DFT results

CdBeSSe (space group P3m1)
functional: MACE-MPA-0+D3(BJ) (machine-learned potential)
average volume per atom: 21.0 Å3/atom

palladium (Pd), P = 8 GPa
functional: PET-OMAD-S (machine-learned potential)
average volume per atom: 14.0 Å3/atom
experimental value: Pd (Fm-3m) at ambient pressure: volume 14.71 Å³/atom (diffraction)

sulvanite-type copper tantalum telluride
functional: PBEsol
average volume per atom: 25.2 Å3/atom

GaBAs2 (space group R3m), -2.25% biaxial strain in the (0001) plane
functional: r²SCAN
average volume per atom: 17.5 Å3/atom

copper (Cu), -1.6% equibiaxial strain in (001)
functional: EAM (force field)
average volume per atom: 12.0 Å3/atom
experimental value: unstrained Cu (Fm-3m): volume 11.49 Å³/atom (180 K, diffraction)

Zr2NbCN2 (space group I4mm)
functional: SevenNet-l3i5 (machine-learned potential)
average volume per atom: 12.1 Å3/atom

silver(I) chloride (AgCl) (space group P63mc)
functional: PBE
average volume per atom: 27.7 Å3/atom
experimental value: AgCl (Fm-3m): volume 21.33 Å³/atom (diffraction)

Ti2Li (space group I4/mmm)
functional: r²SCAN
average volume per atom: 18.5 Å3/atom